First-principles data

formula & space group & functional & result & measured \\
\hline
intermetallic WIrGa & F4̄3m, No. 216 & DFT-PBE & E_f -0.2 eV/atom & - \\
HfAuIn & F-43m & r²SCAN with spin-orbit coupling & signed inversion gap at the r2SCAN level (positive if normal, negative if inverted) 1.15 eV & - \\
cesium chromium titanium chloride Cs₂CrTiCl₆ & C2, No. 5 & r²SCAN+U & E_f -1.9 eV/atom & - \\
N₂S₃Cl₂ & P2₁, No. 4 & r²SCAN+D4 & calculated direct gap Eg^dir 2.09 eV & - \\
barium strontium iron oxide BaSrFe₄O₈ & P312, No. 149 & r²SCAN+U & largest atomic magnetic moment 3.64 μ_B; μ0M 0.00 T; energy of the lowest non-ferromagnetic order relative to the ferromagnetic state -360 meV per magnetic atom & - \\
iron niobium fluoride FeNbF₆ & P1̄, No. 2 & r²SCAN+U & volume 14 Å3/atom & volume = 14.52 Å³/atom (diffraction) \\
Pr2O3 & C2/m & DFT-r2SCAN & mass per unit volume 6.75 g cm⁻³; signed distance to the hull of all other phases (positive above) 6 meV atom⁻¹ & Pr2O3 (phase not stated): density = 6.87 g/cm³ \\
cesium sodium bismuth iodide Cs₂NaBiI₆ & I4/m, No. 87 & r²SCAN+rVV10 & volume 45 Å3/atom & - \\
potassium manganese hydride KMnH₃ & P6₃/mmc, No. 194 & DFT-r2SCAN & mass per unit volume 2.23 g cm⁻³; signed distance to the hull of all other phases (positive above) 32 meV atom⁻¹; E_coh 2.38 eV/atom; N(EF) 0.31 per eV per atom & - \\
lithium cobalt oxide Li₃Co₅O₈ & P2/m, No. 10 & r²SCAN+U & largest atomic magnetic moment 2.52 μ_B; μ0M 0.00 T; energy of the lowest non-ferromagnetic order relative to the ferromagnetic state -13 meV per magnetic atom & - \\
sodium barium tungsten oxide Na₂Ba₂W₃O₁₂ & P1, No. 1 & DFT-r2SCAN & modulus of rigidity 14.8 GPa; elastic modulus 39 GPa & - \\
nickel osmium oxide Ni₃OsO₆ & R3, No. 146 & r²SCAN+U & magnetic moment 0.0 μB/atom & - \\
HfRuSi & Ima2 & DFT-r2SCAN & magnetic moment 0.0 μB/atom & - \\
cesium tungsten molybdenum oxide Cs₈WMo₃O₁₆ & Pm, No. 6 & DFT-HSE06 & magnetic moment 0.0 μB/atom & - \\
cesium cadmium bromide CsCdBr₃ & P6₃/mmc, No. 194 & HSEsol & calculated direct gap Eg^dir 4.10 eV; mass per unit volume 4.71 g cm⁻³; signed distance to the hull of all other phases (positive above) -16 meV atom⁻¹ & optical gap = 4.1 eV (experimental value quoted from earlier work), density = 4.77 g/cm³ (hexagonal) \\
alpha-MoSi2 & I4/mmm & DFT-PBE & modulus of rigidity 180 GPa; elastic modulus 418 GPa & shear modulus = 162.9 GPa (tetragonal, 298 K, about 95% dense, 5.966 g/cc), Young's modulus = 440 GPa (at room temperature) \\